ordered Ge1.5Si1.5N4 (space group No. 6), neutral point defect Va_Ge (site 2 of 3), periodic cell with 28 atoms
functional: PBEsol
computed max. energy gap near EF: 2.306 eV
computed HOMO-LUMO energy gap ΔEHL: 0.000 eV

3C-SiC, neutral point defect Li_i, periodic cell with 54 atoms
functional: r2SCANh
computed max. energy gap near EF: 1.999 eV
computed HOMO-LUMO energy gap ΔEHL: 0.000 eV
lab value: undoped SiC (β, sphalerite, F-43m): band gap 2.3 eV (298 K)

CdZn3S2Se2 (space group No. 156), neutral point defect Va_Se (next to 3 Cd and 1 Zn), periodic cell with 32 atoms
functional: HSE06@PBE
computed max. energy gap near EF: 2.350 eV
computed HOMO-LUMO energy gap ΔEHL: 2.350 eV

ordered AlP0.5As0.5 (space group No. 156), neutral point defect P_As, periodic cell with 36 atoms
functional: HSE06@PBE
computed max. energy gap near EF: 2.427 eV
computed HOMO-LUMO energy gap ΔEHL: 2.427 eV

wurtzite BP (space group P63mc)
functional: revPBE
computed max. energy gap near EF: 1.210 eV
computed HOMO-LUMO energy gap ΔEHL: 1.210 eV
lab value: BP (phase not stated): band gap 2.1 eV (approximate value)

MgZn4S4Se (space group Cm)
functional: PBE0@PBE
computed max. energy gap near EF: 3.546 eV
computed HOMO-LUMO energy gap ΔEHL: 3.546 eV

CdZnO2 (space group P-4m2)
functional: HSE06
computed max. energy gap near EF: 1.427 eV
computed HOMO-LUMO energy gap ΔEHL: 1.427 eV

Li3Cl2Br (space group No. 156), point defect Te_Br (site 2 of 2), substitution level 1/8
functional: PBE
computed max. energy gap near EF: 3.068 eV
computed HOMO-LUMO energy gap ΔEHL: 0.000 eV

SnSiO4 (space group P21), neutral O vacancy (site 3 of 4), 24-atom cell
functional: HSE06
computed max. energy gap near EF: 3.031 eV
computed HOMO-LUMO energy gap ΔEHL: 3.031 eV

ordered Ga0.5Al0.5N (space group No. 160), point defect Sn_Ga (site 2 of 4), 8.33% Sn doping
functional: LDA
computed max. energy gap near EF: 1.993 eV
computed HOMO-LUMO energy gap ΔEHL: 0.000 eV

ScGaO3 (space group No. 161), point defect Hg_Ga, substitution level 1/8
functional: PBE
computed max. energy gap near EF: 2.529 eV
computed HOMO-LUMO energy gap ΔEHL: 0.000 eV

WMo3S6Se2 (space group No. 6)
functional: HSE06
computed max. energy gap near EF: 1.289 eV
computed HOMO-LUMO energy gap ΔEHL: 1.289 eV

YAlO3 (space group No. 74), neutral point defect Al_Y, periodic cell with 40 atoms
functional: HSE06@PBE
computed max. energy gap near EF: 6.232 eV
computed HOMO-LUMO energy gap ΔEHL: 6.232 eV

rock-salt CaS (space group No. 225), neutral point defect Va_S, periodic cell with 32 atoms
functional: PBE
computed max. energy gap near EF: 2.133 eV
computed HOMO-LUMO energy gap ΔEHL: 0.197 eV
lab value: undoped CaS (Fm-3m): band gap 4.41 eV

InSb3Te6, atomically thin sheet
functional: PBEsol
computed max. energy gap near EF: 0.248 eV
computed HOMO-LUMO energy gap ΔEHL: 0.248 eV

ordered Mg0.6Zn0.4O (space group No. 166)
functional: PBE
computed max. energy gap near EF: 2.259 eV
computed HOMO-LUMO energy gap ΔEHL: 2.259 eV

ordered Rb0.5Na0.5F (space group No. 166), neutral point defect Na_i, periodic cell with 28 atoms
functional: r²SCAN
computed max. energy gap near EF: 6.450 eV
computed HOMO-LUMO energy gap ΔEHL: 0.000 eV

Mg2SiO4 (space group No. 227)
functional: r2SCAN+rVV10
computed max. energy gap near EF: 5.980 eV
computed HOMO-LUMO energy gap ΔEHL: 5.980 eV
lab value: Mg2SiO4 (forsterite, Pnma): optical gap 7.5 eV (single crystal, onset of absorption, possibly excitonic, band gap may be higher, optical transmission)

T2-MgAl2C2, neutral point defect Va_Al, periodic cell with 30 atoms
functional: HSE06
remark: doubtful: the moment doesn't fit the electron count, so bands are partly filled on this k-mesh
computed max. energy gap near EF: 2.127 eV
computed HOMO-LUMO energy gap ΔEHL: 0.000 eV
M_tot per cell: 1.5 Bohr magnetons
maximum spin magnetic moment on a single atom: 0.223 Bohr magnetons

ordered SnS1.75Se0.25 (space group No. 160), neutral point defect Se_Sn (next to 6 S), periodic cell with 24 atoms
functional: PBE
computed max. energy gap near EF: 0.970 eV
computed HOMO-LUMO energy gap ΔEHL: 0.970 eV

Bi2Te3, point defect Sb_Te (6-fold site) in a sheet, substitution level 1/21
functional: HSE06
computed max. energy gap near EF: 0.901 eV
computed HOMO-LUMO energy gap ΔEHL: 0.272 eV
maximum spin magnetic moment on a single atom: 0.209 Bohr magnetons

ReSSe (space group No. 2)
functional: PBE
computed max. energy gap near EF: 1.080 eV
computed HOMO-LUMO energy gap ΔEHL: 1.080 eV
lab value: ReSSe (alloy, P-1): optical gap 1.39 eV (exciton peak in optical absorption)

MgTa2O6 (space group No. 31)
functional: HSE06@PBE
computed max. energy gap near EF: 5.055 eV
computed HOMO-LUMO energy gap ΔEHL: 5.055 eV
lab value: MgTa2O6 (P42/mnm): optical gap 4.28 eV (at an unstated temperature, from the absorption edge in transmission, on a single crystal)

CaMg3O8 (space group No. 148), point defect Sr_Mg, substitution level 1/12
functional: PBE0@PBE
computed max. energy gap near EF: 6.591 eV
computed HOMO-LUMO energy gap ΔEHL: 6.591 eV